formula, symmetry, method, cell volume per atom [Å³ per atom], experiment
chromium tetraphosphide, C2/c, r²SCAN0, 15.9, -
chromium gallium carbide, P6₃/mmc, r²SCAN, 11.9, -
copper metaborate CuB₂O₄, -, r²SCAN+D4, 8.8, volume 8.90 Å³/atom (diffraction)
Mn₃Ta₂O₈, I4₁/a, r²SCAN, 11.9, "volume 11.81 Å³/atom (100 K, diffraction)"
B11 TiAu, P4/nmm, BLYP, 18.1, TiAu (Pm-3m): volume 17.23 Å³/atom (diffraction)
chalcopyrite silver aluminum sulfide, -, GGA-PBEsol, 20.7, volume 20.80 Å³/atom (diffraction)
Tl₂CeP₂S₇, P2₁/c, SCAN, 26.0, "volume 25.06 Å³/atom (175 K, diffraction)"
GdRu₂, P6₃/mmc, vdW-DF3-opt2, 17.7, -
cubic pyrochlore silver antimonate, -, BEEF-vdW, 14.4, "volume 13.44 Å³/atom (298 K, diffraction)"
ilmenite nickel titanate, -, HSE, 10.0, volume 10.08 Å³/atom (diffraction)
Na₂Ga₂GeS₆, Fdd2, r²SCAN, 23.8, "volume 23.31 Å³/atom (293 K, diffraction)"
V2C, Pbcn, BLYP, 11.3, volume 10.99 Å³/atom (diffraction)